compound & space group & case & functional & remark & result & expt. \\
\hline
titanium tantalum silicide (TiTaSi) & P31m & Ge$_{Si}$ defect (6-fold site), 1 out of 9 & DFT-PBEsol & doubtful: the average over energy may be far from the value at the Fermi level itself, and can even change the other way & density of states within about 0.4 eV of the Fermi level 0.785 states/eV per atom & - \\
Mg$_{5}$Se$_{4}$Te (100) & I-4m2 & 6.4 Å slab & HSE12s & - & computed smallest direct gap 2.851 eV & - \\
titanium tantalum aluminum carbide (TiTa$_{2}$AlC$_{2}$) & P6$_{3}$/mmc & Si$_{Al}$ defect, 1 out of 8 & BEEF-vdW & - & density of states within about 0.4 eV of the Fermi level 0.288 states/eV per atom & - \\
indium(III) telluride & C2/m & freestanding sheet, 2 monolayers & DFT (LDA) & - & electron affinity 4.43 eV & - \\
intermetallic Sr$_{2}$CaCu$_{2}$ & P4/mbm & neutral Sr$_{Ca}$ defect, pure-element reservoirs, 30-atom supercell & DFT-PBEsol & - & formation energy 0.14 eV & - \\
NbTiS$_{2}$Se$_{2}$ & C2/m & - & rVV10 & - & density of states within about 0.4 eV of the Fermi level 0.503 states/eV per atom & - \\
ScInCrWO$_{8}$ & P3m1 & - & DFT-PBEsol & - & formation energy -2.19 eV per atom & - \\
GdCu2Si2 & I4/mmm & (100) surface, 4.0 Å film & DFT-PBEsol & doubtful & density of states within about 0.2 eV of the Fermi level 0.491 states/eV per atom & - \\
intermetallic Ta$_{5}$NbMo$_{6}$ & Immm & - & DFT-PBEsol & - & bulk modulus 245 GPa & - \\
InAl$_{3}$P$_{3}$Sb (11-20) & R3m & 8.1 Å slab & r²SCAN+D3(BJ) & doubtful: it includes the strain energy of another functional's geometry & surface energy 0.85 J/m² & - \\
germanium selenide & R-3m & freestanding sheet, 1L & DFT (LDA) & doubtful & ionization potential 5.69 eV & GeSe (orthorhombic (GeS-type, Pnma)): ionisation energy 5.47 eV (photoemission) \\
iron oxide (Fe$_{5}$O$_{8}$) & - & (110) slab, thickness ~10 Å, S replacing the outermost O atoms & DFT-HSE06 & doubtful: the run may have ended in a false, metastable or unconverged electronic or spin state & computed band gap 0.42 eV & - \\
Ga$_{2}$Al$_{6}$N$_{7}$P & P3m1 & - & DFT-HSE06 & - & density of states within about 0.4 eV of the Fermi level 0.049 states/eV per atom & - \\
intermetallic BaCaLa (100) & P4/nmm & 9.8 Å slab & r²SCAN+SOC & - & work function 2.55 eV & - \\
In$_{2}$Al$_{2}$AsSb$_{3}$ & P1 & - & PET-OMAD-S+D3(BJ) (machine-learned potential) & - & lowest optical phonon at the zone centre (negative if imaginary) 33.27 cm⁻¹ & - \\
LaScPt2Zn & I-4m2 & (100) surface, 8.1 Å film & DFT-r2SCAN & - & mean distance to the nearest neighbour 2.690 Å; distance between the film's outermost nuclei 6.393 Å; shortest distance between two atoms 2.561 Å & - \\
Pt3Se4Te2 & - & neutral Pt vacancy (next to 3 Se and 3 Te) in a sheet, 27-atom cell, from the pure elements & DFT-r2SCAN & - & formation energy 3.02 eV & - \\
MgScCu2Ga2 & P-3m1 & - & DFT-PBEsol & - & elastic constant C33 126.7 GPa; elastic constant C44 36.79 GPa; Poisson's ratio (Hill average) 0.247; longitudinal speed of sound in a polycrystal 5.094 km/s; transverse speed of sound in a polycrystal 2.951 km/s; elastic Debye temperature 389.4 K & - \\
calcium hafnium zirconium nitride (Ca$_{3}$HfZr$_{2}$N$_{6}$) & C2/m & (100) slab, 14.1 Å slab & DFT-HSE06 & - & computed smallest direct gap 1.526 eV & - \\
HgBi2 & P-3m1 & (11-20) surface, 9.0 Å film & DFT-r2SCAN & - & electron affinity 3.62 eV & - \\
WMoSe$_{2}$Te$_{2}$ & Pmm2 & I$_{Te}$ defect (next to 3 W), 1 out of 8 & PET-OMAD-S+D3(BJ) (machine-learned potential) & - & substitution energy 0.27 eV & - \\
intermetallic Ir$_{2}$Rh$_{3}$ & P2$_{1}$/m & - & PET-OMAD-S (machine-learned potential) & - & formation energy -0.02 eV per atom & - \\
Cr3Pd & Pm-3n & - & DFT-PBEsol & - & volume 12.1 Å³ per atom & - \\
Zr$_{3}$Hf$_{3}$GeSi$_{2}$ & P-62m & - & DFT-HSE06 & - & computed band gap 0.00 eV & - \\
Sc3SbSe2 & C2/c & (010) surface, 17.6 Å film & r²SCAN+SOC & - & density of states within about 0.2 eV of the Fermi level 0.574 states/eV per atom & - \\
intermetallic Ta$_{2}$Co$_{3}$Cu$_{3}$ & Cm & - & DFT-r2SCAN & doubtful: it includes the strain energy of another functional's geometry & formation energy 0.05 eV per atom & - \\
lithium nickel oxide (Li$_{2}$NiO$_{2}$) & P-3m1 & (0001) slab, 4.9 Å slab & DFT-r2SCAN & - & surface energy 0.51 J/m² & - \\
HfVS$_{2}$Se$_{2}$ & Pm & freestanding sheet, 2 monolayers & vdW-DF2 & doubtful & work function 6.00 eV & - \\
tantalum molybdenum nitride (Ta$_{5}$MoN$_{6}$) & P-6 & neutral Mo$_{Ta}$ defect (site 3 of 4), 36 atoms per supercell & HISS & - & density of states within about 0.4 eV of the Fermi level 0.232 states/eV per atom & - \\
intermetallic NbMo (110) & Pm-3m & 9.0 Å slab & DFT (LDA) & - & density of states within about 0.2 eV of the Fermi level 0.886 states/eV per atom & - \\
intermetallic LaYPt$_{2}$ & Amm2 & - & r²SCAN-L & - & density of states within about 0.2 eV of the Fermi level 0.687 states/eV per atom; mean Fermi velocity 4.651 10⁵ m/s & - \\
intermetallic La$_{4}$Zn$_{8}$InGa$_{3}$ & Fmm2 & - & DFT-PBEsol & - & formation energy -0.40 eV per atom & - \\